Q: What does PBEsol give for titanium indium nitride (TiInN₂) (P4/mmm) (remark: without LO-TO splitting)?
A: The maximum zone-center phonon frequency (no LO-TO splitting) is 524 cm⁻¹.

Q: What does MACE-MPA-0 (machine-learned potential) give for zirconium vanadium molybdenum silicide (ZrVMoSi₆) (P2) (remark: without LO-TO splitting)?
A: The maximum zone-center phonon frequency (no LO-TO splitting) is 395 cm⁻¹.

Q: What does LDA give for rock-salt BaO (Fm-3m) (at 4 GPa) (remark: without LO-TO splitting)?
A: The maximum zone-center phonon frequency (no LO-TO splitting) is 145 cm⁻¹.
In experiments on BaO (Fm-3m) at ambient pressure, the highest zone-centre phonon is 146 cm⁻¹ (infrared TO mode).

Task: estimate the PBE result for rock-salt NaBr (Fm-3m) (remark: without LO-TO splitting).
Answer: maximum zone-center phonon frequency (no LO-TO splitting) 133 cm⁻¹
When NaBr (Fm-3m) is measured, the highest zone-centre phonon is 135 cm⁻¹ (film, far-infrared transmission).

Q: What does PBE give for tin lead silicide (SnPb₅Si₂) (P3m1) (remark: without LO-TO splitting)?
A: The maximum zone-center phonon frequency (no LO-TO splitting) is 408 cm⁻¹.

Task: estimate the MEAM (force field) result for wurtzite AlN (P63mc) (remark: without LO-TO splitting).
Answer: maximum zone-center phonon frequency (no LO-TO splitting) 803 cm⁻¹
In experiments on AlN (F-43m), the highest zone-centre phonon is 646 cm⁻¹ (film, infrared spectroscopic ellipsometry).

Q: What does PBEsol give for InPS₄ (I-4) (remark: without LO-TO splitting)?
A: The maximum zone-center phonon frequency (no LO-TO splitting) is 544 cm⁻¹.

Q: What does MACE-MPA-0 (machine-learned potential) give for thallium sodium silver selenide (Tl₂Na₃Ag₃Se₄) (Cm) (remark: without LO-TO splitting)?
A: The maximum zone-center phonon frequency (no LO-TO splitting) is 240 cm⁻¹.

Task: estimate the r2SCAN result for an atomically thin sheet of zirconium tin selenide (ZrSnSe₄) (ε_biax = +3% in plane) (remark: without LO-TO splitting).
Answer: maximum zone-center phonon frequency (no LO-TO splitting) 241 cm⁻¹

Task: estimate the PET-OMAD-S+D3(BJ) (machine-learned potential) result for Be₂TeS (P-4m2) (remark: without LO-TO splitting).
Answer: maximum zone-center phonon frequency (no LO-TO splitting) 595 cm⁻¹

Q: What does PBE give for Ba2HgZnO4 (P4/mmm) (+1% biaxial strain in the (001) plane) (remark: without LO-TO splitting)?
A: The maximum zone-center phonon frequency (no LO-TO splitting) is 586 cm⁻¹.

Q: What does PET-OMat-S (machine-learned potential) give for GaP (F-43m) (on the lattice of InP) (remark: without LO-TO splitting)?
A: The maximum zone-center phonon frequency (no LO-TO splitting) is 256 cm⁻¹.
Experimentally, unstrained GaP (zinc blende, F-43m) has a highest zone-centre phonon of 367 cm⁻¹ (Raman spectroscopy).

Q: What does GFN1-xTB (tight binding) give for WZ gallium arsenide ((0001) biaxial strain, ε∥ = +3%, ε⊥ = 0) (remark: without LO-TO splitting)?
A: The maximum zone-center phonon frequency (no LO-TO splitting) is 198 cm⁻¹.
Measurements on GaAs (P63mc) find a highest zone-centre phonon of 267 cm⁻¹ (nanostructure, Raman scattering at room temperature).

Task: estimate the r2SCAN+D3(BJ) result for cubic strontium titanate (Pm-3m) (uniaxial strain ε = +1% along [001]) (remark: without LO-TO splitting).
Answer: maximum zone-center phonon frequency (no LO-TO splitting) 543 cm⁻¹
Experiment gives unstrained SrTiO3 (cubic perovskite, Pm-3m) a highest zone-centre phonon of 546.1 cm⁻¹ (single crystal, 300 K, FTIR reflectivity).

Q: What does SevenNet-l3i5 (machine-learned potential) give for Ga₄P₂AsSb (Pmm2) (remark: without LO-TO splitting)?
A: The maximum zone-center phonon frequency (no LO-TO splitting) is 326 cm⁻¹.

Task: estimate the PET-OMat-S (machine-learned potential) result for molybdenum nitride (Mo₄N₃) (I4/mmm) (remark: without LO-TO splitting).
Answer: maximum zone-center phonon frequency (no LO-TO splitting) 575 cm⁻¹

Q: What does EAM (force field) give for intermetallic Zr₂Ni (I4/mcm) (P = 2 GPa) (remark: without LO-TO splitting)?
A: The maximum zone-center phonon frequency (no LO-TO splitting) is 271 cm⁻¹.

Task: estimate the PBE result for strontium nickel arsenide (SrNi₂As₂) (I4/mmm) (+1% (001) biaxial strain) (remark: without LO-TO splitting).
Answer: maximum zone-center phonon frequency (no LO-TO splitting) 218 cm⁻¹

Q: What does PET-OMAD-S+D3(BJ) (machine-learned potential) give for AsSbSeTe2 (R3m) (remark: without LO-TO splitting)?
A: The maximum zone-center phonon frequency (no LO-TO splitting) is 194 cm⁻¹.

Q: What does LAK give for germanium (remark: without LO-TO splitting)?
A: The maximum zone-center phonon frequency (no LO-TO splitting) is 296 cm⁻¹.
In the lab, it shows a highest zone-centre phonon of 300.6 cm⁻¹ (diamond, Raman).

Q: What does PBE give for GaAlP2 (P-4m2) (remark: without LO-TO splitting)?
A: The maximum zone-center phonon frequency (no LO-TO splitting) is 423 cm⁻¹.

Task: estimate the LDA result for wurtzite indium antimonide (remark: without LO-TO splitting).
Answer: maximum zone-center phonon frequency (no LO-TO splitting) 181 cm⁻¹
In the lab, InSb (F-43m) shows a highest zone-centre phonon of 184.8 cm⁻¹.

Task: estimate the PET-OMAD-S (machine-learned potential) result for Al₂AsSb (P3m1) (+2% (0001) biaxial strain) (remark: without LO-TO splitting).
Answer: maximum zone-center phonon frequency (no LO-TO splitting) 338 cm⁻¹

Task: estimate the PET-MAD-S 1.6 (machine-learned potential) result for Mg2Cd3STe4 (Cm) (remark: without LO-TO splitting).
Answer: maximum zone-center phonon frequency (no LO-TO splitting) 287 cm⁻¹